Computed values

PBE+D3(BJ) gives Se3As2S11 in P-1 (+1.6% uniaxial strain along [001]) a unit cell dimension a of 7.753 angstrom, a unit-cell edge length b of 9.534 angstrom, a lattice constant c of 11.25 angstrom, a crystal density of 3.382 g/cc, an average nearest-neighbor distance ⟨d_NN⟩ of 2.194 angstrom and a shortest As–neighbor distance in the first coordination shell of 2.140 angstrom. DFT-PBE predicts that SnCd2GeO6 in R3 (at 4 GPa) has a unit cell dimension a of 5.435 angstrom, a lattice constant c of 13.45 angstrom, a crystal density of 7.412 g/cc, an average nearest-neighbor distance ⟨d_NN⟩ of 1.993 angstrom, a shortest Sn–neighbor distance in the first coordination shell of 2.062 angstrom and a longest Sn bond length in the first coordination shell of 2.093 angstrom. DFT-PBE predicts that HgCs2O2 in I4/mmm (-1% biaxial strain in the (001) plane) has a unit cell dimension a of 4.497 angstrom, a lattice constant c of 14.72 angstrom, a crystal density of 5.561 g/cc, an average nearest-neighbor distance ⟨d_NN⟩ of 2.378 angstrom, a shortest O–neighbor distance in the first coordination shell of 2.002 angstrom and a longest O bond length in the first coordination shell of 2.002 angstrom. As measured, unstrained HgCs2O2 (I4/mmm) has a = 4.35, c = 14.51 Å (diffraction). PBE+U predicts that Pd3In2MnO8 in P-1 has a unit cell dimension a of 5.704 angstrom, a unit-cell edge length b of 6.119 angstrom and a lattice constant c of 6.258 angstrom. DFT-PBE predicts that PdHf2H2 in I4/mmm (+3% biaxial strain in the (001) plane) has a unit cell dimension a of 3.302 angstrom, a lattice constant c of 11.72 angstrom, a crystal density of 12.10 g/cc, an average nearest-neighbor distance ⟨d_NN⟩ of 2.239 angstrom, a shortest Hf–neighbor distance in the first coordination shell of 2.083 angstrom and a longest Hf bond length in the first coordination shell of 2.083 angstrom. DFT-PBE gives YIn2Ga9N12 in P1 (-3% biaxial strain in the (010) plane) a unit cell dimension a of 6.133 angstrom, a unit-cell edge length b of 6.746 angstrom, a lattice constant c of 8.283 angstrom, a crystal density of 6.186 g/cc, an average nearest-neighbor distance ⟨d_NN⟩ of 1.960 angstrom and a shortest In–neighbor distance in the first coordination shell of 2.090 angstrom. DFT-PBE gives Al2CS in R3m (+0.5% uniaxial strain along [1-100]) a unit cell dimension a of 3.472 angstrom, a lattice constant c of 18.21 angstrom, a crystal density of 2.577 g/cc, an average nearest-neighbor distance ⟨d_NN⟩ of 2.048 angstrom, a shortest S–neighbor distance in the first coordination shell of 2.325 angstrom and a longest S bond length in the first coordination shell of 2.611 angstrom. DFT (r2SCAN) predicts that SnSi4Ge5 in I-4 (+0.8% uniaxial strain along [001]) has a unit cell dimension a of 8.910 angstrom, a lattice constant c of 5.701 angstrom, a crystal density of 4.360 g/cc, an average nearest-neighbor distance ⟨d_NN⟩ of 2.426 angstrom, a shortest Si–neighbor distance in the first coordination shell of 2.401 angstrom and a longest Si bond length in the first coordination shell of 2.425 angstrom.